AgCd3 (space group P-6m2, No. 187) / r2SCAN / E_form -0.03 eV/atom; vs lab value: AgCd3 (P63/mmc): formation enthalpy -20 kJ/mol (298 K)
MgAl6O10 (space group Cm, No. 8) / r2SCAN0 / density 3.70 g cm⁻³ / energy above the convex hull of competing phases 42 meV atom⁻¹
Ba2ZnAs2 (space group Ibam), (120) surface / r2SCAN+rVV10 / surface formation energy 0.64 J/m2
SrMgH4 (space group Cmc21, No. 36) / r2SCAN / V/N 12.4 A^3/atom
Ni4Pt7 (space group P-1) / phonons alone in PBEsol, with the spins held in order, at 300 K / electron MFP for e-ph scattering ℓe-ph(300 K) 6.2 nm / phonon contribution to the electrical resistivity at 300 K 19.40 μΩ cm
CaTa2Ru3 (space group P4/mmm, No. 123) / r2SCAN / B0 152 GPa
Sr2Nb5O9 (space group P4/mmm, No. 123) / r2SCANh / E_form -2.80 eV/atom
ordered ZnTe0.5S0.5 (space group Cm, No. 8) / r2SCAN / ion-clamped dielectric constant (r²SCAN) 6.77
chalcopyrite copper gallium telluride / Slack's formula on r2SCAN+rVV10's elastic constants / lattice thermal conductivity estimated with the Slack equation at 300 K 3.5 W/(m·K); vs lab value: thermal conductivity 6.7 W/(m K) (300 K, less the electrons' part, lattice part)
NbMoGaC (space group P-3m1, No. 164) / r2SCAN / calculated energy band gap 0.00 eV
A15 Nb3Te / r2SCAN / V/N 18.3 A^3/atom
Na5GaGe2 (space group Ibam, No. 72) / r2SCAN / net magnetization 0.00 μB/atom
DyFe2Co2B (space group Cmm2, No. 35) / r2SCAN / B0 157 GPa
barium tritelluride (space group P-421m, No. 113) / r2SCAN+rVV10 / density 6.16 g cm⁻³ / energy above the convex hull of competing phases -10 meV atom⁻¹ / atomisation energy per atom 3.52 eV/atom
BaAl2Se2S2 (space group Cccm, No. 66) / HSE06 / calculated energy band gap 4.33 eV
Cu2MnAlSe4 (space group I-4, No. 82) / HSE06 / calculated energy band gap 0.00 eV